## WPdPt (Cmcm), ε_biax = +3.6% in the (100) plane, all other strains zero
PBEsol results
computed electronic band gap: 0.00 eV

## InMnGaF₆ (P312), ε_biax = +3% in the (0001) plane, all other strains zero
r2SCAN results
largest local magnetic moment (spin contribution): 4.472 μB
strain energy: 11.23 meV per atom
mean in-plane stress σ∥ (positive = tensile): 3.457 GPa

## Si (elemental silicon) (Ia-3)
PBEsol results
volume: 18.0 Å3/atom
expt.: volume = 18.26 Å³/atom (diffraction)

## CaF2-type nickel disilicide
HSE06 results
near-Fermi-level density of states (DOS, window half-width ≈ 0.2 eV): 0.239 states/eV per atom
average band velocity magnitude at EF: 7.604 10⁵ m/s

## NbV3Pt6Zn2 (I4mm)
SevenNet-0 (machine-learned potential) results
formation energy per atom: -0.54 eV atom⁻¹

## HfPt2S6 (R-3)
rev-vdW-DF2 results
volume: 20.3 Å3/atom

## CsNaZn₂P₂ (P-3m1)
HSEsol results
computed electronic band gap: 1.25 eV

## AgHg₂I₅ (P1)
r2SCAN results
orientationally averaged electronic relative permittivity εr,∞: 4.731
static refractive index n(0) averaged over directions: 2.175

## NaScCuAgCl₆ (R3)
MACE-MPA-0 (machine-learned potential) results
arithmetic mean of the Voigt and Reuss shear moduli: 9.50 GPa
aggregate Young's modulus Y (VRH): 25.29 GPa
C11: 42.13 GPa
C12: 19.56 GPa
C13: 16.80 GPa
C33: 35.01 GPa

## Cd₃Zn₃SeTe₅ (P3m1), at 1.5 gigapascals
r2SCAN results
remark: without LO-TO splitting
highest-frequency Γ mode without LO–TO splitting: 225 cm^-1

## SrMg₂Ti₂O₇ (Imm2)
PBEsol results
formation energy per atom: -3.04 eV atom⁻¹

## monoclinic indium orthoniobate, at 4 gigapascals
r2SCAN results
remark: without LO-TO splitting
highest-frequency Γ mode without LO–TO splitting: 826 cm^-1
expt.: InNbO4 (P2/c) at ambient pressure: highest zone-centre phonon = 817 cm⁻¹ (powder, Raman spectroscopy)

## epsilon-Ag₃Sn (Pmmn), uniaxially strained by +0.75% along [010]
rev-vdW-DF2 results
near-Fermi-level density of states (DOS, window half-width ≈ 0.2 eV): 0.265 states/eV per atom

## InGaS₂ (R3m)
r2SCAN+D4 results
computed electronic band gap: 1.54 eV

## Cu₂CdHfSe₂Te₂ (Fmm2), biaxial ε∥ = +0.5%, (001) plane
r2SCAN results
remark: doubtful
orientationally averaged electronic relative permittivity εr,∞: 9.017
static refractive index n(0) averaged over directions: 3.003

## KAgSO₄ (I-4)
PBEsol results
softest optical mode frequency at q = 0 (negative if unstable): -28.70 cm^-1
orientationally averaged electronic relative permittivity εr,∞: 2.405
static refractive index n(0) averaged over directions: 1.551
Δn (ne − no): -0.010

## TaNbRu₄Pt₂ (I4/mmm)
r2SCAN results
softest optical mode frequency at q = 0 (negative if unstable): 80.57 cm^-1

## Pd₉InSb₂ (P-3m1)
MS-B86bl results
near-Fermi-level density of states (DOS, window half-width ≈ 0.4 eV): 0.386 states/eV per atom

## YPdGa2Al4 (P4/mmm)
HSE06 results
near-Fermi-level density of states (DOS, window half-width ≈ 0.2 eV): 0.148 states/eV per atom

## corderoite (Hg₃S₂Cl₂) (I2₁3)
HISS+SOC results
computed electronic band gap: 3.61 eV
expt.: band gap = 2.56 eV (indirect)

## MgCuTeF (P4/nmm)
HSE06 results
formation energy per atom: -1.48 eV atom⁻¹

## CdZn₂S₃ (P3m1), biaxial ε∥ = +0.8%, (11-20) plane
PET-OMAD-S (machine-learned potential) results
volume: 21.2 Å3/atom

## ScZn₂ (P-3m1)
PBEsol results
formation energy per atom: -0.32 eV atom⁻¹

## BeZnCd₂SeTe₃ (Amm2)
PBEsol+D3(BJ) results
effective mass of electrons: 0.09 m_0